{"formula": "GeSiN2O", "sg": "Cm", "case": "-2% uniaxial strain along [100]", "xc": "PBE+D3", "theoretical direct gap Eg,dir [eV]": 3.433}
{"formula": "CdZn3S2Se2", "sg": "R3m", "case": "+2.4% (11-20) biaxial strain, out-of-plane dimension fixed", "xc": "hybrid DFT (HSE06)", "theoretical direct gap Eg,dir [eV]": 2.094}
{"formula": "BC2P", "sg": "P2221", "xc": "RPBE", "theoretical direct gap Eg,dir [eV]": 0.784}
{"formula": "RbFeTe2", "sg": "C2/c", "xc": "hybrid DFT (HSE06)", "theoretical direct gap Eg,dir [eV]": 1.531, "largest local spin magnetic moment μ_spin [Bohr magnetons]": 3.562}
{"formula": "ZrO2", "sg": "P4_2/nmc", "case": "under +1.5% shear between [001] and [100]", "xc": "HSE06@PBE", "theoretical direct gap Eg,dir [eV]": 6.150, "observed": "ZrO2 (tetragonal, P42/nmc): smallest direct gap 5.87 eV (film, nanostructure, 5 nm layers in Al2O3 nanolaminate, Al2O3 absorption subtracted, optical transmission and reflection)"}
{"formula": "10H-ZnS", "case": "under an applied pressure of 4.5 GPa", "xc": "r2SCAN+D3(BJ)-ATM", "theoretical direct gap Eg,dir [eV]": 3.002, "observed": "ZnS (sphalerite, F-43m) at ambient pressure: band gap 3.6 eV (at Γ)"}
{"formula": "orthorhombic tridymite (SiO2)", "sg": "C222_1", "xc": "PBE0", "theoretical direct gap Eg,dir [eV]": 8.015, "observed": "SiO2 (P42/mnm): optical gap 8.75 eV (single crystal, 290 K, optical absorption threshold)"}
{"formula": "hexagonal La2O2S", "case": "ε_[0001] = -1.2%, uniaxial", "xc": "HSE06@PBE", "theoretical direct gap Eg,dir [eV]": 4.924}
{"formula": "KLaTe2", "sg": "R-3m", "case": "uniaxially strained by -3% along [1-100], zero transverse strain", "xc": "PBEsol+D3", "theoretical direct gap Eg,dir [eV]": 1.839}
{"formula": "Ga2AlP3", "sg": "I-4m2", "case": "biaxially strained by -0.8% in the (001) plane", "xc": "GW (G0W0@PBEsol)", "theoretical direct gap Eg,dir [eV]": 2.565}
{"formula": "Sn4AsF4Cl", "sg": "Cm", "case": "biaxially strained by +3% in the (010) plane", "xc": "HSE06@PBE", "theoretical direct gap Eg,dir [eV]": 1.188}
{"formula": "PbZnSeTe", "sg": "P3m1", "xc": "GW (G0W0@PBE)", "theoretical direct gap Eg,dir [eV]": 1.985}
{"formula": "Ge3SSeTe", "sg": "P3m1", "xc": "DFT-PBE", "theoretical direct gap Eg,dir [eV]": 0.309}
{"formula": "γ-CuBr", "sg": "F-43m", "case": "+1% biaxial strain in the (001) plane", "xc": "hybrid DFT (HSE06)", "theoretical direct gap Eg,dir [eV]": 1.275, "observed": "unstrained CuBr (zinc blende, F-43m): band gap 3.07 eV (0 K, direct)"}
{"formula": "Se2S", "sg": "C2", "case": "biaxially strained by -2% in the (001) plane", "xc": "LDA (VWN)", "theoretical direct gap Eg,dir [eV]": 0.726}
{"formula": "Cs4GaNbBr12", "sg": "R-3m", "xc": "HSE06@PBE", "theoretical direct gap Eg,dir [eV]": 1.825}
{"formula": "K2NiF4-type Ca2GeO4", "sg": "I4/mmm", "case": "under an applied pressure of 5 GPa", "xc": "HSE03", "theoretical direct gap Eg,dir [eV]": 5.660}
{"formula": "PbGeO2", "sg": "P4/nmm", "xc": "HSEsol", "theoretical direct gap Eg,dir [eV]": 2.368}
{"formula": "SnCdS2", "case": "sheet", "xc": "HSE06@PBE", "theoretical direct gap Eg,dir [eV]": 2.788}
{"formula": "LiBiHfPbO6", "sg": "F-43m", "case": "under an applied pressure of 9 GPa", "xc": "hybrid DFT (HSE06)", "theoretical direct gap Eg,dir [eV]": 2.356}
{"formula": "LiZnAs", "sg": "F-43m", "case": "on the lattice of LiZnP", "xc": "B3PW91", "theoretical direct gap Eg,dir [eV]": 2.219, "observed": "unstrained LiZnAs (F-43m): band gap 1.5 eV (direct)"}
{"formula": "GaB2As3", "sg": "Imm2", "xc": "HSE06@PBE", "theoretical direct gap Eg,dir [eV]": 1.520}
{"formula": "SnGeSi4", "sg": "P3m1", "case": "ε_[1-100] = -0.75%, uniaxial", "xc": "DFT-PBE", "remark": "doubtful: the gap is so narrow that the bands may be crossed or inverted", "theoretical direct gap Eg,dir [eV]": 0.205}
{"formula": "InF3", "sg": "Pm-3m", "case": "cell parameters taken from ScF3", "xc": "hybrid DFT (HSE06)", "theoretical direct gap Eg,dir [eV]": 7.513, "observed": "unstrained InF3 (R-3c): band gap 8.2 eV"}
{"formula": "GeZr2O6", "sg": "C2", "xc": "SCAN", "theoretical direct gap Eg,dir [eV]": 5.053}
{"formula": "CsCl-type RbCl", "xc": "GW (G0W0@PBEsol)", "theoretical direct gap Eg,dir [eV]": 7.762, "observed": "RbCl (Fm-3m): band gap 8.29 eV"}
{"formula": "Li6Se2ClI", "sg": "P4/mmm", "xc": "PBE+D3(BJ)", "theoretical direct gap Eg,dir [eV]": 3.432}
{"formula": "Sc2InAlN4", "sg": "Cmmm", "xc": "hybrid DFT (HSE06)", "theoretical direct gap Eg,dir [eV]": 2.083}
{"formula": "ordered Mg0.75Zn0.25O", "sg": "C2/m", "case": "biaxially strained by -3.6% in the (001) plane", "xc": "DFT (r2SCAN)", "theoretical direct gap Eg,dir [eV]": 4.697}
{"formula": "wurtzite GaP", "xc": "DFT (LDA)", "theoretical direct gap Eg,dir [eV]": 1.272, "observed": "GaP (P63mc): band gap 2.19 eV (nanostructure, film, 10 K, photoluminescence excitation)"}
{"formula": "ordered Ge1.5Si1.5N4", "sg": "P-6", "case": "biaxially strained by +3% in the (0001) plane", "xc": "GLLB-SC", "theoretical direct gap Eg,dir [eV]": 4.136}
{"formula": "alumotantite (AlTaO4)", "case": "ε_[010] = +2%, uniaxial", "xc": "DFT-PBEsol", "theoretical direct gap Eg,dir [eV]": 3.238}